Calculated properties

Compound	Space group	Case	observed	Method	Remark	Result
InGa2Al2P5	Imm2	-	-	GGA-PBEsol	-	enthalpy of formation -0.4 eV/atom
Ca3Ag2Al	P4/mmm	-	-	DFT-LDA	-	mean atomic volume 23 Å³ per atom
Hf2CS	R3m	-	-	SevenNet-l3i5 (machine-learned potential)	-	compression modulus 182 GPa
tin monoxide	P213	-	SnO (P4/nmm): band gap 0.7 eV	HSE	-	calculated E_g 2.9 eV
MoSi2-type Au2Al	-	+3% biaxial strain parallel to (110)	-	GGA-PBEsol	-	lowest Γ-point phonon frequency excluding acoustic modes (imaginary reported as negative) 59.75 cm^-1
Na2TeI6	P-31m	-	-	rVV10	-	lowest Γ-point phonon frequency excluding acoustic modes (imaginary reported as negative) 18.74 cm^-1
In3BP4	Amm2	-	-	SCAN	doubtful: it includes the strain energy of another functional's geometry	enthalpy of formation -0.1 eV/atom
IrGaGe	F-43m	-	-	SevenNet-l3i5 (machine-learned potential)	-	enthalpy of formation -0.4 eV/atom
ordered Hf0.5Ti0.5O2	Pmc21	-	-	GGA-PBEsol	-	mean atomic volume 18 Å³ per atom
wurtzite cadmium selenide	-	-0.5% biaxial strain parallel to (11-20)	unstrained CdSe (P63mc): volume 28.05 Å³/atom (diffraction)	PBEsol+D3(BJ)	-	mean atomic volume 27 Å³ per atom
Hf3Se2	I4/mmm	under uniaxial strain of +1.5% in the [110] direction	-	optB88-vdW	-	DOS within ~0.2 eV of E_F 0.331 states/eV per atom
CrB3	R-3m	in the unit cell of ReB3	-	DFT-LDA	doubtful: the average over energy may be far from the value at the Fermi level itself, and can even change the other way	DOS within ~0.2 eV of E_F 0.387 states/eV per atom
AgHg2InS4	I-42m	-	-	PET-MAD-S 1.6 (machine-learned potential)	without LO-TO splitting	highest optical phonon frequency at Γ 298 cm^-1
MnFe2Co3	P4/mmm	+2.4% biaxial strain in (110), no Poisson relaxation	-	HSE	-	magnetic moment per atom 2.4 μ_B/atom
Mn2PdGe	P4/mmm	-	-	WC	-	calculated E_g 0.0 eV
Cd2SiO4	C2/m	-	-	r²SCAN	-	calculated density 6.965 g/cc; mean NN distance 1.899 angstrom; lattice constant a 10.33 angstrom; b lattice parameter 2.940 angstrom; lattice constant c 5.638 angstrom; β (conventional cell) 118.1 °